Simulation summary

With r2SCAN, we obtain for SrRh2Ga3 (No. 63) a partial DOS of Sr 4d states at EF per eV and Sr atom of 0.37, a partial DOS of Rh 4d states at EF per eV and Rh atom of 0.38, a partial DOS of Ga 4s states at EF per eV and Ga atom of 0.030 and a partial DOS of Ga 4p states at EF per eV and Ga atom of 0.27. Calculations on YPt2GeSi (No. 129) with r2SCAN yield a principal EFG component Vzz at the Si site of -1.24 ×10²¹ V/m² and an asymmetry parameter of the electric field gradient at Si of 0.00. With r²SCAN+rVV10, we obtain for γ-In2Se3 (No. 169) a modulus of elasticity in shear of 13.8 GPa, a Young modulus of 35.5 GPa, a Poisson ratio of 0.29, a D_calc of 5.37 g/cc, a bulk modulus of elasticity of 27.6 GPa and a universal elastic anisotropy index of 0.05. As measured, it has a bulk modulus of 28.2 GPa (powder, synchrotron X-ray diffraction to 3 GPa). As measured, In2Se3 (phase not stated) has a density of 5.67 g/cm³ (300 K). Calculations on Sc2SiSe (Cmcm) with r2SCAN yield a real part of the relative permittivity at 633 nm of 3.7 and an ε″(633 nm) of 12. Calculations on Pa2InSb3 (No. 115) with r²SCAN+rVV10 yield a nearest-neighbour In–Sb distance of 3.04 Å and a nearest-neighbour Pa–Sb distance of 3.10 Å. Calculations on Pd6Ga2As (P-62m) with r2SCAN yield a R(450 nm) of 52 %, a R(550 nm) of 60 %, a R(633 nm) of 57 % and a R(650 nm) of 55 %. With r2SCAN, we obtain for Hf2WRu5B2 (No. 127) an optical absorption per unit volume of a small spherical particle in water between 400 and 700 nm of 6.9 μm²/μm³ and an optical absorption per unit volume of a small spherical particle in water between 700 and 1350 nm of 1.4 μm²/μm³. Calculations on Sr2Cu3AgP4 (P-4m2) with r2SCAN yield a reflection dip wavelength λ_dip of 540 nm and a R at the reflectance dip of 25 %.